Computed values

formula; symmetry; system; theory; result; experimental value
Ag2Hg3CdGa2S8; P1; -; HSE06; magnetization M 0.0 μ_B/atom; -
Ba3MgTa2O9; P-3m1; temperature: 300; Boltzmann equation in the hybrid HSE06; "HSE06-BTE ⟨κl⟩ at 300 K 5.61 W/m-K; lowest principal lattice thermal conductivity (LTC) at 300 K from an HSE06 phonon BTE calculation 5.04 W/m-K; lattice thermal conductivity anisotropy ratio κ_max/κ_min at 300 K (BTE, HSE06) 1.17; mean relative phonon linewidth at 300 K (BTE, HSE06) 1.75 %; coherence fraction κC/κL at 300 K (HSE06, BTE) 8.10 %"; -
spinel MgIn2S4; -; -; HSE06; "Nv*K* (electrons, HSE06) 2.3; HSE06 conduction-band effective mass in the light-mass direction 0.39 m0; HSE06 electron effective mass along the heaviest direction 0.39 m0; smallest HSE06 direct gap between the first and second conduction bands near the band edge 0.01 eV; assured Fermi surface complexity factor for electrons from HSE06 2.3; assured DOS mass md* for electrons from HSE06 0.68 m0"; -
Sc6Fe2Hg; Immm; -; r²SCAN; bulk elastic modulus 69 GPa; -
Mg2CrO4; Fd-3m; -; the spin-polarised Bethe-Salpeter equation (on G0W0's levels from HSE06); BSE energy of the first d-d exciton 1.15 eV; -
Ga2TiO5; Cmcm; -; HSE06; mean atomic volume 11 A^3/atom; -
SnSiSe3; C2/m; -; r2SCAN+rVV10; mean atomic volume 27 A^3/atom; -
In2Si2O7(110) surface; C2/m; -; r2SCAN+rVV10; ionisation energy 7.6 eV; -
Na3ErI6; C2; -; r2SCAN+rVV10; mean atomic volume 37 A^3/atom; -
BaMnAsF; P4/nmm; -; HSE06; "Δn at 248 nm (HSE06 bands) 0.805; refractive index n at 248 nm from the HSE06 band structure 2.10"; -
CuTaO3; C2/m; -; PBE0; magnetization M 0.0 μ_B/atom; -
skutterudite IrP3; Im-3; -; HSE06; theoretical electronic band gap 0.7 eV; -
Ca2Ni3O8; C2/m; -; AMSET without the carriers' screening of phonons (r2SCAN's bands fitted to HSE06's, with spin-orbit coupling); "relative contribution of polar optical phonons to hole scattering in the pure crystal at 600 K 97 %; ratio of the maximum p-type power factor along the best axis to the worst-axis power factor at the same carrier concentration (AMSET, 600 K) 4.5; peak thermoelectric power factor (PF) for holes along the most favorable axis calculated with AMSET at 600 K 5.0 μW/(cm K²); AMSET electrical conductivity at 600 K for a hole concentration of 10¹⁹ cm⁻³ 2 S/cm; μp from AMSET at 600 K and 10¹⁹ holes/cm³ 1 cm² V⁻¹ s⁻¹"; -
Ag2AsS2; Pc; -; r2SCAN+rVV10; mean atomic volume 21 A^3/atom; volume 21.05 Å³/atom (diffraction)
Ag2MgSnS4; P-42m; -; HSE06; theoretical electronic band gap 1.6 eV; -
β-Ta2N; -; -; G0W0 from r2SCAN; "G0W0 quasiparticle lifetime of electrons 2 eV above the Fermi level 8.1 fs; electron IMFP at 2 eV (G0W0) 3.2 nm; electron IMFP at 5 eV (G0W0) 0.5 nm; G0W0 quasiparticle lifetime of holes 2 eV below the Fermi level 9.5 fs; hot-hole inelastic mean free path λh at 2 eV from one-shot GW 2.15 nm"; -
calcite-type VBO3; R-3c; -; r2SCAN+U+rVV10; heat of formation -2.6 eV/atom; -
TiTa2Se4; C2/m; -; r2SCAN+rVV10; bulk elastic modulus 99 GPa; -
SrAg2; Imma; -; r²SCAN; magnetization M 0.0 μ_B/atom; -
CaLu2O4; Cmcm; -; DD-r2SCANH with spin-orbit coupling; excess of the smallest direct bandgap over the fundamental bandgap at the DD-r2SCANH level 0.21 eV; -
ErVO3; Pnma; -; r2SCAN+U; lowest Γ-point optical vibrational wavenumber 75 cm-1; -
MgV4O10; P-1; -; r2SCAN+U, with HSE06's ε∞; total (electronic + ionic) dielectric constant 17; -
ordered Mg0.5Zn0.5S; Pna2_1; -; r2SCANh; "theoretical minimum vertical gap between the valence and conduction bands 4.11 eV; density ρ 3.02 g/cm³; energy above the lowest-energy combination of other phases 22 meV/atom"; -
Pt7Ag4; C2/m; -; r²SCAN; heat of formation 0.0 eV/atom; -
BaMnP2O7; P2_1/c; -; r2SCAN+U; bulk elastic modulus 61 GPa; -
LiGaGeO4; Imma; -; r²SCAN; largest principal value of the r2SCAN BTE lattice thermal conductivity tensor at 300 K 21.22 W/m-K; -
CaFe2O4-type SrSc2O4; -; -; r²SCAN; optical dielectric constant calculated with r2SCAN 4.19; -
Cu3Au-type TiPt3; -; -; r²SCAN; heat of formation -0.9 eV/atom; -
rutile SnO2; P42/mnm; -; r2SCANh; "theoretical minimum vertical gap between the valence and conduction bands 2.79 eV; theoretical band gap with SOC 2.80 eV; density ρ 6.98 g/cm³; energy above the lowest-energy combination of other phases -522 meV/atom"; band gap 3.5 eV (rutile), density 6.95 g/cm³ (298 K)
BaSrY4O8; Pmc2_1; -; DD-RSH-CAM with spin-orbit coupling; theoretical smallest vertical gap relative to the band gap Eg, both from DD-RSH-CAM 0.00 eV; -
PbZrO4; I4_1/a; -; DD-RSH-CAM with spin-orbit coupling; theoretical smallest vertical gap relative to the band gap Eg, both from DD-RSH-CAM 0.00 eV; -
stannite Cu2CdSiTe4; I-42m; (001) surface; r2SCAN+rVV10; specific surface energy 0.5 J/m^2; -